DFT results

[DFT-r2SCAN] trigonal In₃AlPAs₃ (P3m1, No. 156): volume = 26 A^3/atom
[HSEsol] orthorhombic K₂VI₃F (Immm, No. 71): magnetic moment per atom = 0.4 μB per atom
[r2SCAN+D3(BJ)] monoclinic Ac₂NSeI (C2/m, No. 12): formation energy from the elements = -2.0 eV atom⁻¹
[DFT-PBEsol] layered LiCoO₂ (R3̄m, No. 166) (remark: without LO-TO splitting): highest phonon wavenumber at q = 0 (without LO–TO splitting) = 586 cm^-1 [measured: highest zone-centre phonon 594 cm⁻¹ (powder, Raman mapping)]